With LAK, we obtain for BeCu$_{2}$GeS$_{4}$ (I-4, no. 82) (-1.5% biaxial strain in the (001) plane) a photon energy at which the absorption coefficient reaches 10 μm⁻¹ of 2.305 eV, a 589 nm reflectivity of 27.36 %, a n at 589 nm of 3.189, an optical constant k at λ = 589 nm of 0.107, a n at 193 nm of 2.336 and an optical constant k at λ = 193 nm of 1.325. Calculations on icosahedral boron arsenide (B$_{6}$As) (+0.75% shear strain between [0001] and [11-20]) with MS2 yield a harmonic average of the effective mass of holes over crystal directions of 0.578 mₑ, an E(ε) − E(0) of 0.304 meV/atom and a σ$_{shear}$ of 1.408 GPa. Calculations on Fe$_{3}$ZnCd$_{2}$ (P4/mmm, no. 123) with DFT (r2SCAN) yield a lowest ω$_{opt}$(Γ) (< 0 if imaginary) of 62.43 1/cm. With DFT (PBEsol), we obtain for Co$_{2}$Pt$_{2}$NiAl$_{5}$ (Amm2, no. 38) (+2.4% uniaxial strain along [010], other dimensions held) a total magnetic moment per atom of 0.05 μ_B/atom. With rev-vdW-DF2, we obtain for NbSe$_{2}$ (niobium(IV) selenide) (P6$_{3}$/mmc, no. 194) (-3% uniaxial strain along [1-100]) an average volume per atom of 21.1 Å³ per atom. In the lab, unstrained NbSe2 (P-6m2) shows a volume of 21.56 Å³/atom (diffraction). With hybrid DFT (HSE06), we obtain for AlVNb$_{2}$O$_{8}$ (Cm, no. 8) (spins alternating (010) planes) a largest local magnetic moment (spin contribution) of 1.820 Bohr magnetons. With DFT (PBEsol), we obtain for Ga$_{6}$PAs$_{5}$ (C2, no. 5) (+3% uniaxial strain along [100]) a harmonic average of the effective mass of holes over crystal directions of 0.076 mₑ, an E(ε) − E(0) of 6.160 meV/atom and a σ (uniaxial, tension positive) of 2.971 GPa. Calculations on CuF$_{2}$ (cupric fluoride) (Cmce, no. 64) (on the lattice of AuF2) with r²SCAN+D3(BJ) yield a total magnetic moment per atom of 0.33 μ_B/atom. With DFT (r2SCAN), we obtain for Mo$_{2}$As$_{3}$ (C2/m, no. 12) a shortest Mo–X distance (X in the first shell) of 2.511 angstrom and a longest Mo–neighbour distance in the first coordination sphere of 3.279 angstrom. Calculations on C$_{28}$H$_{12}$F$_{4}$N$_{4}$O$_{2}$S$_{2}$ (P-1, no. 2) (at 3 GPa) with HSE06+D3 yield a longest F–neighbour distance in the first coordination sphere of 1.328 angstrom and a volumetric change of -14.22 %. With DFT (PBEsol), we obtain for scheelite-type rubidium perrhenate (+2% biaxial strain in the (100) plane) a static dielectric constant ε$_{0}$ of 5.5. With EAM (force field), we obtain for CoPdNi$_{6}$ (P-6m2, no. 187) a G$_{Hill}$ of 64.23 GPa, a polycrystalline Young's modulus (Hill) of 170.2 GPa, an elastic stiffness coefficient c$_{11}$ of 276.7 GPa, an elastic stiffness coefficient c$_{12}$ of 140.9 GPa, an elastic stiffness coefficient c$_{13}$ of 91.48 GPa and an elastic stiffness coefficient c$_{33}$ of 265.0 GPa.